Computed values

Measurements on Ga2S3 (Cc) find a volume of 21.34 Å³/atom (294 K, diffraction). When Ga2S3 (R-3c) is calculated with revPBE+D3(BJ), the volume is 17.8 Å³ per atom. When Ni2GeSi (Pmc21) is calculated with PET-OMat-S (machine-learned potential), the volume is 12.9 Å³ per atom. We ran DFT (PBE) on marcasite-type FeSe2 (Pnnm) (remark: doubtful) and found that its longest distance from Fe to its first shell of neighbours is 2.383 Å. Measurements on unstrained CrNiAs (P-62m) find an ordered moment of 1.25 μB (powder, for Cr, neutron diffraction). When CrNiAs (P-62m) (+6.75% shear strain between [11-20] and [1-100]) is calculated with DFT (PBE), the density of states within about 0.2 eV of the Fermi level is 0.511 states/eV per atom, the spin polarisation near the Fermi level is 42.42 % and the largest spin moment on one atom is 2.643 μB. Measurements on LiNbWO6 (P-421m) find a volume of 11.29 Å³/atom (diffraction). We ran PET-OMat-S (machine-learned potential) on LiNbWO6 (R3) and found that its volume is 12.2 Å³ per atom. We ran GLLB-SC on Na2Li2OSe (R3m) and found that its calculated band gap is 4.19 eV. When CsRbI8 (Pc) (-1% biaxial strain parallel to (001)) is calculated with DFT (PBE), the lattice constant a is 10.62 Å, the lattice constant b is 9.043 Å, the lattice constant c is 11.65 Å, the density is 3.987 g/cm³, the mean distance to the nearest neighbour is 3.105 Å and the shortest distance from I to its first shell of neighbours is 2.830 Å. We ran DFT-LDA on BAl3As4 (Amm2) (-1.5% biaxial strain parallel to (100)) and found that its hole mass (harmonic mean over directions) is 0.255 m_e. When Cu5MnF8 (R-3m) is calculated with r2SCAN meta-GGA, the net moment is 0.43 μB per atom. We ran DFT (PBEsol) on ZnSnAsSb (R3m) (uniaxially strained by +2% along [1-100]) and found that its mean transverse strain is -0.514 %. As measured, unstrained Mo3TlTe3 (Tl2Mo6Se6 type, P63/m) has a = 9.428, c = 4.583 Å (single crystal, X-ray diffraction). We ran DFT (PBEsol) on Mo3TlTe3 (P63/m) (-1.5% biaxial strain in the (10-10) plane) and found that its lattice constant c is 4.494 Å, its density is 8.419 g/cm³, its mean distance to the nearest neighbour is 2.831 Å, its shortest distance from Te to its first shell of neighbours is 2.808 Å, its longest distance from Te to its first shell of neighbours is 2.835 Å and its strain normal to the (10-10) plane is 1.446 %. We ran DFT (PBEsol) on Zr2N2O (I4/mmm) (at a pressure of 4.5 GPa) and found that its lattice constant a is 3.946 Å, its lattice constant c is 10.97 Å, its density is 4.403 g/cm³, its mean distance to the nearest neighbour is 2.018 Å and its mean distance from the Zr site to its 5 nearest neighbours is 2.092 Å.